DFT results

When trigonal Cd5HgS2Se4 (P3m1) (biaxially strained by +0.8% in the (0001) plane) is calculated with r²SCAN, the theoretical VBM–CBM gap is 0.63 eV.

When hexagonal K6Na3MnBi4 (P6_3/mmc) is calculated with GGA-PBE, the ΔEf is -0.30 eV per atom.

When hexagonal WMoN2 (P6_3/mmc) (biaxially strained by +0.75% in the (0001) plane) is calculated with GGA-PBE (remark: without LO-TO splitting), the highest-frequency Γ mode without LO–TO splitting is 549 cm-1.

When hexagonal PtSSe (P6_3mc) is calculated with optB88-vdW, the ΔEf is 0.02 eV per atom.

We ran r²SCAN on AgCd (P-6m2) and found that its C13 is 66.59 GPa, its C33 is 147.4 GPa, its C44 is 31.24 GPa, its Poisson's ratio (Hill) is 0.370, its longitudinal sound velocity vl (polycrystalline) is 3.430 km s⁻¹ and its transverse acoustic velocity vT in polycrystalline form is 1.556 km s⁻¹.

We ran PET-OMat-S (machine-learned potential) on rhombohedral CdZnSi2O6 (R3) and found that its volume is 10.7 Å³ per atom.

When tetragonal Mg2PbP2 (P-4m2) is calculated with MACE-MPA-0 (machine-learned potential), the Hill shear modulus is 12.96 GPa, the E_Hill is 36.28 GPa, the C11 is 80.89 GPa, the C12 is 44.97 GPa, the C13 is 43.04 GPa and the C33 is 132.5 GPa.

We ran GGA-PBEsol on rock-salt ZrN (Fm-3m) and found that its volume is 11.8 Å³ per atom. In the lab, it shows a volume of 11.99 Å³/atom (diffraction).